Computed values

rock-salt titanium monocarbide, uniaxial strain ∥ [111]: +1%
functional: GFN1-xTB (tight binding)
volume: 10 Å³/atom
experimental value: unstrained TiC (Fm-3m): volume = 10.13 Å³/atom (diffraction)

Sn2Zn2LaBa (space group P-3m1, No. 164)
functional: LDA
heat of formation: -0.6 eV/atom